DFT results

Within HSE06@PBE, a slab model of the (0001) surface of Ga2O3 (~9 Å thick) is found to have a calculated minimum direct energy gap of 4.372 eV.
As measured, HfI4 (C2/c) has a volume of 40.23 Å³/atom (diffraction). Within PET-MAD-S 1.6+D3(BJ) (machine-learned potential), HfI4 [P2/c] is found to have an atomic volume of 40.1 Å3/atom.
PbSnSSe [R3m] was studied in LDA, where its ΔEf equals -0.50 eV atom⁻¹.
A (001) slab of rock-salt PbSe (thickness t = 18.3 Å) was studied in GGA-PBE (remark: doubtful: it includes the strain energy of another functional's geometry), where its E_surf equals 0.16 J m⁻².